10H-SiC (P3m1), +3.6% biaxial strain in the (0001) plane, other dimensions held by GFN1-xTB (tight binding) => elastic strain energy 44.08 meV atom⁻¹, average in-plane stress (tensile positive) 16.07 GPa
monoclinic SSe₅Sn₅Zn (Pm, #6) by PBEsol (remark: doubtful) => conduction-band effective mass 0.40 m0
triclinic ordered Sb₂Se₀.₅Te₂.₅ (P1, #1), (010) in-plane biaxial strain of -0.5% by r²SCAN+D3(BJ) => distance from selenium to the furthest atom in its first coordination sphere 2.847 Å, out-of-plane strain normal to (010) 0.355 %
tetragonal Al₂CoIr (P4/mmm, #123) by SevenNet-l3i5 (machine-learned potential) => enthalpy of formation -0.82 eV atom⁻¹
orthorhombic SnO₂ (tin(IV) oxide) (C222₁, #20) by HSE06@PBE => calculated Eg^dir 3.931 eV [observed: SnO2 (P42/mnm): band gap = 3.6 eV (300 K, optical)]
Li2ZrMoO6 (R3), at 2.5 GPa by PBE => change in cell volume -2.373 %
ZrTiSi4 (Amm2), -2.4% biaxial strain in the (100) plane by MACE-MPA-0 (machine-learned potential) => elastic strain energy 14.84 meV atom⁻¹, average in-plane stress (tensile positive) -6.689 GPa
monoclinic AgCrTe₄Zr (P2/m, #10) by PBE => average distance from the Te site to its first coordination shell 2.891 Å
GeSi5N8 (Pm), +2% biaxial strain in the (001) plane by r2SCAN => calculated Eg^dir 4.613 eV
AuNiF4 (Cmmm) by PBE+U => enthalpy of formation -1.62 eV atom⁻¹
MgHfTi2 (Pmm2), at 8 GPa by SCAN => calculated E_gap 0.00 eV
trigonal Be₃Cd₃S₅Se (P3m1, #156), uniaxial strain ε = -1% along [0001] by PBEsol => mean atomic volume 19.6 Å3/atom
InAlO3 (Cm), +2% biaxial strain in the (010) plane, other dimensions held by PBE => calculated E_gap 1.65 eV
GeSiN2O (Cm), +1.5% biaxial strain in the (001) plane by LDA => cell parameter a 5.683 Å, cell length b 9.176 Å, lattice parameter c 4.938 Å, crystallographic density Dx 3.733 g/cc, avg. NN distance rNN 1.707 Å, minimum first-shell coordination distance d_min of Si 1.637 Å
trigonal SSe₃SnZr (P3m1, #156), (0001) in-plane biaxial strain of +1% by PBE+D3(BJ) => calculated E_gap 0.38 eV
cubic barium metatitanate, (001) in-plane biaxial strain of -0.8% by PBEsol => elastic strain energy 1.991 meV atom⁻¹, average in-plane stress (tensile positive) -2.942 GPa
trigonal I₆ScV (P3̄1m, #162) by HSE06 => magnetic moment 0.25 μB/atom
tetragonal Cs₂CrCl₄ (dicesium chromium tetrachloride) (I4/mmm, #139) by SCAN => Fermi-level density of states 0.103 states/eV per atom, spin polarization near the Fermi level 100 %, largest local spin magnetic moment μ_spin 3.775 μB
montroydite (mercury monoxide), shear strain of +1.5% between the [001] and [100] directions by HSE06@PBE => calculated E_gap 2.18 eV [observed: unstrained HgO (Pnma): band gap = 2.2 eV (at an unstated temperature)]
orthorhombic AlAs₄Sb₃ (Pmm2, #25) by SevenNet-l3i5 (machine-learned potential) => compression modulus 34 GPa
SnSi (F-43m), -1.5% biaxial strain in the (111) plane by PBEsol => lowest zone-center optical phonon frequency (negative if imaginary) 348.5 cm⁻¹
HfTaTi2Si4 (Pmmm) by PET-OMat-S (machine-learned potential) (remark: without LO-TO splitting) => highest optical phonon frequency at Γ 378 cm⁻¹
cubic BaF2 (Fm-3m) by PBEsol => mean atomic volume 19.7 Å3/atom [observed: volume = 19.86 Å³/atom (diffraction)]
trigonal ordered In₀.₁₂₅Ga₀.₈₇₅Se (P3m1, #156), (0001) in-plane biaxial strain of -4.5% by PBE+D3(BJ) => out-of-plane strain normal to (0001) 2.722 %
rhombohedral MnSnO₃ (manganese metastannate) (R3c, #161) by r2SCAN (remark: doubtful: it includes the strain energy of another functional's geometry) => enthalpy of formation -1.94 eV atom⁻¹
orthorhombic F₉Na₅V (Pmc2₁, #26) by PBE+U => largest local spin magnetic moment μ_spin 0.980 μB
AsSe₃Sn, sheet, uniaxial strain εyy = +4.8%, y in-plane and ⊥ shortest lattice vector by PBE => ionization potential (IP) 5.16 eV
rhombohedral Al₄As₂InP₃ (R3m, #160), (0001) in-plane biaxial strain of +0.8% by GFN1-xTB (tight binding) => mean atomic volume 22.7 Å3/atom
VGeGa (Fdd2), on the lattice of VGeSi by AM05 => near-Fermi-level density of states (DOS, window half-width ≈ 0.2 eV) 0.419 states/eV per atom
tetragonal ordered Sn₀.₅Ge₀.₅Se (P4/mmm, #123) by PBEsol => mean atomic volume 24.0 Å3/atom
1T-titanium(IV) selenide (P3̄m1, #164), at 3 GPa by GFN1-xTB (tight binding) (remark: doubtful: it relaxed to a cell whose proportions differ from the given one's by over 8%; without LO-TO splitting) => highest optical phonon frequency at Γ 266 cm⁻¹
monoclinic Cd₂CuGaSe₄ (Cm, #8) by MACE-MPA-0 (machine-learned potential) => shear modulus (VRH average) 15.29 GPa, Young's modulus (Voigt–Reuss–Hill average) 41.08 GPa, ν (Hill average) 0.344, polycrystalline longitudinal elastic wave velocity vl 3.481 km/s, S-wave velocity of the polycrystalline material 1.699 km/s, Debye characteristic temperature from elastic data 190.8 K